[r2SCAN+rVV10] AgIn5Se4S4 in P-42m (remark: without LO-TO splitting): maximum zone-center phonon frequency (no LO-TO splitting) = 323 cm^-1
[r2SCAN+U] Nd3FeO6 (neodymium iron oxide) in Cmc21, no. 36 (remark: without LO-TO splitting): maximum zone-center phonon frequency (no LO-TO splitting) = 647 cm^-1
[r2SCAN] Er3NiGaS7 (erbium nickel gallium sulfide) in P63, no. 173 (remark: without LO-TO splitting): maximum zone-center phonon frequency (no LO-TO splitting) = 397 cm^-1
[r2SCAN] NaHF2 in R-3m, no. 166 (remark: without LO-TO splitting): maximum zone-center phonon frequency (no LO-TO splitting) = 1426 cm^-1; vs experiment: highest zone-centre phonon = 1500 cm⁻¹ (A2u, HF2 asymmetric stretch, broad band, vibrational and neutron spectroscopy)
[r2SCAN+rVV10] BaYSe2F in P4/mmm, no. 123 (remark: without LO-TO splitting): maximum zone-center phonon frequency (no LO-TO splitting) = 441 cm^-1
[r2SCAN] Cs2KRhF6 in Fm-3m (remark: without LO-TO splitting): maximum zone-center phonon frequency (no LO-TO splitting) = 535 cm^-1
[r2SCAN+rVV10] BN in Fmm2, no. 42 (remark: without LO-TO splitting): maximum zone-center phonon frequency (no LO-TO splitting) = 1372 cm^-1; vs experiment: BN (hexagonal, AA' stacking, P63/mmc): highest zone-centre phonon = 1366 cm⁻¹ (Raman spectroscopy)
[r2SCAN+U] Y2ZnMnO6 (yttrium zinc manganese oxide) in P21/c, no. 14 (remark: without LO-TO splitting): maximum zone-center phonon frequency (no LO-TO splitting) = 661 cm^-1
[r2SCAN] Ca2HfS4 (calcium hafnium sulfide) in Cmmm, no. 65 (remark: without LO-TO splitting): maximum zone-center phonon frequency (no LO-TO splitting) = 310 cm^-1
[r2SCAN+U] YFeIrO6 (yttrium iron iridium oxide) in P-31c, no. 163 (remark: has imaginary modes; without LO-TO splitting): maximum zone-center phonon frequency (no LO-TO splitting) = 697 cm^-1
[r2SCAN] Ag3CuS2 in I41/amd (remark: has imaginary modes; without LO-TO splitting): maximum zone-center phonon frequency (no LO-TO splitting) = 376 cm^-1
[r2SCAN] K4PbNp3O12 (potassium lead neptunium oxide) in Im-3m, no. 229 (remark: has imaginary modes; without LO-TO splitting): maximum zone-center phonon frequency (no LO-TO splitting) = 745 cm^-1